Calculated properties

We ran r2SCAN on Te substituting for As (site 2 of 2) in Al6As4SbP [C222] (6.25% Te) and found that its theoretical largest E_g near the Fermi energy is 1.454 eV and its theoretical energy gap between occupied and unoccupied states is 0.000 eV. We ran HSE06@PBE on HgZn3S2Se2 [Pmm2] and found that its theoretical largest E_g near the Fermi energy is 1.609 eV and its theoretical energy gap between occupied and unoccupied states is 1.609 eV. We ran HSE06 on KPt2Se3 [No. 166] and found that its theoretical largest E_g near the Fermi energy is 1.629 eV and its theoretical energy gap between occupied and unoccupied states is 1.629 eV. When a P atom occupying a Si lattice site (PSi) in 3C-SiC (sublattice concentration 1/27) is calculated with HSE03, the theoretical largest E_g near the Fermi energy is 1.957 eV and the theoretical energy gap between occupied and unoccupied states is 0.000 eV. As measured, undoped SiC (cubic 3C zincblende, F-43m) has a band gap of 2.4 eV. When ordered InGa0.5Al0.5O3 [No. 146] is calculated with r²SCAN0, the theoretical largest E_g near the Fermi energy is 4.669 eV and the theoretical energy gap between occupied and unoccupied states is 4.669 eV. When ordered In0.5Al0.5P0.75As0.25 [No. 8] (biaxially strained by +0.5% in the ordered crystal's own (001) plane) is calculated with PBE, the theoretical largest E_g near the Fermi energy is 1.480 eV and the theoretical energy gap between occupied and unoccupied states is 1.480 eV. We ran r2SCAN on a Se atom occupying a Te lattice site (SeTe) in B3 BeTe (sublattice concentration 1/16) and found that its theoretical largest E_g near the Fermi energy is 2.378 eV and its theoretical energy gap between occupied and unoccupied states is 2.378 eV. When undoped BeTe (F-43m) is measured, the band gap is 2.8 eV. When a Nb atom occupying a Zr lattice site (NbZr) in cubic CaZrO3 [No. 221] (12.5% Nb-doped) is calculated with PW91, the theoretical largest E_g near the Fermi energy is 2.881 eV and the theoretical energy gap between occupied and unoccupied states is 0.000 eV. When As substituting for P in zinc-blende InP [F-43m] (1 in 16) is calculated with HSE06@PBE, the theoretical largest E_g near the Fermi energy is 1.251 eV and the theoretical energy gap between occupied and unoccupied states is 1.251 eV. As measured, undoped InP (sphalerite, F-43m) has a band gap of 1.35 eV (at Γ). When a Br atom occupying an I lattice site (BrI) in CdI2-type MgI2 (sublattice concentration 1/18) is calculated with PBE+D3(BJ), the theoretical largest E_g near the Fermi energy is 3.602 eV and the theoretical energy gap between occupied and unoccupied states is 3.602 eV. We ran PBEsol on a P atom occupying a Ge lattice site (PGe) (site 1 of 4) in GeSi2 [No. 156] (sublattice concentration 1/12) and found that its theoretical largest E_g near the Fermi energy is 0.356 eV and its theoretical energy gap between occupied and unoccupied states is 0.000 eV. When an As atom occupying a Se lattice site (AsSe) (site 3 of 5) in ordered W0.25Mo0.75S0.75Se1.25 [No. 156] (20% As-doped) is calculated with PBE, the theoretical largest E_g near the Fermi energy is 0.426 eV and the theoretical energy gap between occupied and unoccupied states is 0.000 eV.